La6ZnGaIn4 [I4/mmm]
functional: HSE06
electronic DOS in a window of about ±0.4 eV centered on the Fermi energy: 0.506 states/eV per atom
highest Γ-point phonon frequency of the simulation cell: 157.3 cm⁻¹
E_mix (ref. La3ZnIn2 and La3GaIn2, both P4/mmm): -9.257 meV per atom

SiSe2 (silicon(IV) selenide) [Ibam]
functional: HISS
calculated electronic band gap: 2.8 eV
experimental value: SiSe2 (phase not stated): band gap = 2.4 eV

BaPtZn [P63/mmc], uniaxial strain ∥ [11-20]: +2%
functional: PBEsol
remark: without LO-TO splitting
top zone-centre optical mode: 178 cm⁻¹

ordered CuGaSe0.5S0.5Te [C2]
functional: PBEsol
remark: doubtful: the gap is so narrow that the bands may be inverted
harmonic average of the effective mass of holes over crystal directions: 0.118 m_e

YZrIr2Al [I-4m2], uniaxial strain ∥ [001]: -1.2%
functional: PBEsol
volume: 19 A^3/atom

wurtzite AlAs [P63mc]
functional: PBEsol
volume: 23 A^3/atom
experimental value: AlAs (F-43m): volume = 22.67 Å³/atom (diffraction)

Mo2WH3 [Cmcm]
functional: HSE06
bulk modulus K: 303 GPa

BaPdAgGa [R3m]
functional: TPSS
calculated electronic band gap: 0.0 eV